Crystal & Space group & System & Theory & Remark & Highest-frequency Γ mode without LO–TO splitting [1/cm] & measured \\
\hline
tetragonal BiCuSeO & P4/nmm, No. 129 & under an applied pressure of 4 GPa & DFT (LDA) & without LO-TO splitting & 457 & - \\
rhombohedral ordered Sc$_{0.5}$Ga$_{0.5}$N & R-3m, No. 166 & - & rev-vdW-DF2 & without LO-TO splitting & 626 & - \\
high quartz (silicon(IV) oxide) & - & uniaxial [0001] strain of +1% & Vashishta (force field) & without LO-TO splitting & 588 & unstrained SiO2 (rutile (stishovite), P42/mnm): highest zone-centre phonon 967 cm⁻¹ (Raman scattering) \\
diamond-cubic germanium & Fd-3m, No. 227 & - & GFN1-xTB (tight binding) & without LO-TO splitting & 227 & highest zone-centre phonon 300.7 cm⁻¹ (diamond, single crystal, 298 K, Raman scattering) \\
hexagonal tantalum(IV) carbide & P6$_3$/mmc, No. 194 & - & DFT-PBEsol & without LO-TO splitting & 713 & - \\
cubic potassium hexafluoropalladate(IV) & Fm-3m, No. 225 & - & SevenNet-0+D3(BJ) (machine-learned potential) & without LO-TO splitting & 600 & - \\
perovskite Ti$_3$AlC & - & - & revPBE & without LO-TO splitting & 674 & - \\
hexagonal InAlO$_3$ & P6$_3$/mmc, No. 194 & uniaxial [0001] strain of -0.5% & PET-OMat-S (machine-learned potential) & without LO-TO splitting & 755 & - \\
3R-moly disulfide & - & under an applied pressure of 0.5 GPa & MACE-MPA-0+D3(BJ) (machine-learned potential) & without LO-TO splitting & 491 & MoS2 (P63/mmc) at ambient pressure: highest zone-centre phonon 470 cm⁻¹ (300 K, infrared reflectivity) \\
orthorhombic Ni$_2$InSb & Pmma, No. 51 & - & PET-OMat-S (machine-learned potential) & without LO-TO splitting & 254 & - \\
caesium silver antimony bromide double perovskite & Fm-3m, No. 225 & - & DFT-PBEsol & without LO-TO splitting & 173 & - \\
epsilon-iron monosilicide & - & uniaxial [111] strain of -1.6% & DFT-r2SCAN & without LO-TO splitting & 505 & unstrained FeSi (cubic B20, P213): highest zone-centre phonon 436 cm⁻¹ (Raman scattering) \\
orthorhombic ordered In$_{0.75}$Al$_{0.25}$N & Cmmm, No. 65 & - & PET-MAD-S 1.6 (machine-learned potential) & without LO-TO splitting & 646 & - \\
rhombohedral PbGeSeTe & R3m, No. 160 & - & MACE-MPA-0 (machine-learned potential) & without LO-TO splitting & 156 & - \\
cubic Cs$_2$AuInBr$_6$ & Fm-3m, No. 225 & - & DFT (LDA) & without LO-TO splitting & 180 & - \\
cubic MgMnTi$_4$O$_8$ & F-43m, No. 216 & - & MACE-MPA-0 (machine-learned potential) & without LO-TO splitting & 606 & - \\